DFT results

| formula | space group | case | theory | result | lab value |
|---|---|---|---|---|---|
| zinc blende tin monotelluride | - | - | rev-vdW-DF2 | volume 46 Å3/atom | SnTe (Fm-3m): volume 31.45 Å³/atom (diffraction) |
| γ-Si3N4 | Fd-3m | - | DFT-r2SCAN | volume 8 Å3/atom | Si3N4 (P63/m): volume 10.42 Å³/atom (diffraction) |
| K2PtC2 | P-3m1, No. 164 | under uniaxial strain of +3% in the [11-20] direction, other dimensions fixed | DFT-r2SCAN | energy relative to the unstrained structure 2.685 meV/atom; applied uniaxial stress (σ > 0 for tension) 1.181 GPa | - |
| LiBiMoO6 | Imma, No. 74 | - | vdW-DF-C09 | harmonic average of the effective mass of holes over crystal directions 4.180 m_e | - |